DFT results

CaLa2Mg3 in P4/mmm / sX-LDA / calculated Eg: 0.00 eV
Se4TeZn5 in R3m / r2SCAN-L / calculated Eg: 0.82 eV
Si4TiWZr2 in Pm / HSE06 / calculated Eg: 0.00 eV
BiLuO2Y in I4mm / optPBE-vdW / calculated Eg: 0.00 eV
wurtzite-derived Mg2N3Sb in Cmc21, under uniaxial strain of -2.4% in the [001] direction / LDA / calculated Eg: 1.46 eV
ZrCu2Ga in P63/mmc, on the lattice of ZrCu2Sn / HSE06 / calculated Eg: 0.00 eV
barium indate in P21/c, using the Ba2Bi2O5 cell parameters / HSE06 / calculated Eg: 2.35 eV [experiment: Ba2In2O5 (Ima2): optical gap 2.94 eV (at an unstated temperature, by diffuse reflectance spectroscopy, on a polycrystal)]
O6PtSSr in P312 / PBE0 / calculated Eg: 4.79 eV